Computed values

zinc-blende InSb (F-43m), at 8 GPa by GGA-PBE → computed lowest direct band-gap energy E_dir 0.254 eV [experimental value: InSb (zinc blende, F-43m) at ambient pressure: band gap 0.24 eV]
Ca3CoNiO6 (R-3c) by r²SCAN → highest spin moment of any atom 1.700 μB
Cs1 Li1 O4 Te1 (#82) by PET-MAD-S 1.6 (machine-learned potential) → volume per atom 20.5 Å³/atom
Pd2 Si1 (#225) by GGA-PBEsol → density of electronic states g(E) within roughly 0.2 eV on either side of the Fermi level 0.580 states/eV per atom, Fermi velocity averaged over the Fermi surface 5.597 10⁵ m/s
zinc-blende CuCl by PET-OMat-S (machine-learned potential) → isotropic aggregate V_P 3.962 km s⁻¹, shear sound speed (polycrystalline) 1.556 km s⁻¹, Debye temperature from elastic constants 194.4 K [experimental value: longitudinal speed of sound 3.512 km/s (zincblende, Hill average from single-crystal stiffnesses, ultrasonic pulse), transverse speed of sound 1.456 km/s (zincblende, Hill average from single-crystal stiffnesses, ultrasonic pulse), Debye temperature 240 K (sphalerite, 300 K)]
SnTe2 (Fd-3m) by r²SCAN → volume per atom 33.7 Å³/atom
Hg2 S1 Se1 (#156), ε_biax = +1.2% in the (0001) plane by GGA-PBEsol → a-axis length 4.305 Å, cell parameter along the c axis 6.887 Å, crystallographic density D_x 7.694 g/cm³, average nearest-neighbor distance 2.592 Å, distance from mercury to the closest atom in its first coordination shell 2.565 Å, distance from Hg to its farthest first-shell neighbor 2.680 Å
Al2 Sc1 (#227), in the unit cell of DyAl2 by WC → computed energy gap 0.00 eV [experimental value: unstrained Al2 Sc1 (C15 (Cu2Mg type), Fd-3m): band gap 0 eV (a metal, no gap)]
alpha-CsCl (#221), ε_biax = -0.75% in the (111) plane by GGA-PBE (remark: without LO-TO splitting) → highest optical phonon frequency at Γ 80 cm^-1 [experimental value: CsCl (Pm-3m): highest zone-centre phonon 101 cm⁻¹ (film, far-infrared transmission)]
WMoTe4, sheet, +1% biaxial strain in its plane by GGA-PBEsol → strain energy 2.082 meV atom⁻¹, avg. in-plane σ_2D (tension > 0) 1.067 N/m
Hf1 O4 Sn1 (#115) by LAK → E_form -2.88 eV atom⁻¹
C3 Ge3 Nb1 Si5 (#156) by GGA-PBEsol → volume per atom 14.4 Å³/atom
Nb1 O4 Y1 (#65) by PBEsol+U → directionally averaged hole effective mass (harmonic mean) 2.325 mₑ
Co1 Cu3 (#166), -4.5% biaxial strain parallel to (11-20), zero out-of-plane strain by MACE-MPA-0 (machine-learned potential) → strain energy 56.67 meV atom⁻¹, ⟨σ_∥⟩ (tension positive) -20.03 GPa
Ga1 P1 S1 Zn1 (#160), -1.5% biaxial strain parallel to (0001), zero out-of-plane strain by GGA-PBEsol → computed lowest direct band-gap energy E_dir 1.830 eV
HfCl4 (C2/c) by PBE+D3(BJ) → volume per atom 27.5 Å³/atom [experimental value: HfCl4 (P2/c): volume 27.35 Å³/atom (diffraction)]
YSc2N3 (P-3m1) by LDA → volume per atom 11.9 Å³/atom
Sb1 Se4 V1 (#187), ε_biax = -2% in the (0001) plane by PBE+D3(BJ) → volume per atom 21.6 Å³/atom
Ge2 Ni6 P1 (#189), at p = 6 GPa by r²SCAN → density of electronic states g(E) within roughly 0.2 eV on either side of the Fermi level 0.210 states/eV per atom
Ge3 Sn2 Te5 (#12) by GLLB-SC → computed lowest direct band-gap energy E_dir 0.412 eV
Cr3 O8 P2 (#14) by PBE+U → a-axis length 5.052 Å, b-axis length 9.677 Å, cell parameter along the c axis 8.228 Å, interaxial angle β in the conventional cell 126.7 deg [experimental value: a = 4.964 Å (single crystal, single-crystal diffraction, on the paper's own axes)]
Mg3PSb (P3m1) by GGA-PBEsol → C11 80.96 GPa, C12 55.06 GPa, C13 27.74 GPa, C33 86.80 GPa, C44 18.69 GPa
Ba1 O1 (#129), in the unit cell of PbO by vdW-DF-cx → conduction-band effective mass 0.40 mₑ [experimental value: unstrained Ba1 O1 (phase not stated): electron mass 0.86 m_e (500 to 700 K, polaron, Hall mobility)]
Br2 Cl1 I1 In2 Tl2 (#99) by r²SCAN → volume per atom 33.3 Å³/atom
In1 S1, sheet, in the unit cell of InSe by LAK → EA 5.01 eV
Mo1 O6 W1 (#90) by GGA-PBEsol (remark: doubtful) → directionally averaged hole effective mass (harmonic mean) 1.792 mₑ
C15 HfV2 (#227) by WC → density of electronic states g(E) within roughly 0.2 eV on either side of the Fermi level 2.284 states/eV per atom
layered perovskite Sr2MoO4 (#139), at p = 4 GPa by GGA-PBEsol → volume per atom 13.5 Å³/atom
Cd1 O2 Se1 Zr1 (#123) by LAK → density of electronic states g(E) within roughly 0.2 eV on either side of the Fermi level 0.152 states/eV per atom
Cd5 Mg3 Te8 (#38), Amm2 chemical order, 38% hetero-pairs by LDA → volume per atom 33.3 Å³/atom
FeWS3Se (P3m1) by rev-vdW-DF2 → E_form -0.50 eV atom⁻¹
O6 Pb1 Sr2 Ti1 (#87) by GGA-PBEsol → volume per atom 13.2 Å³/atom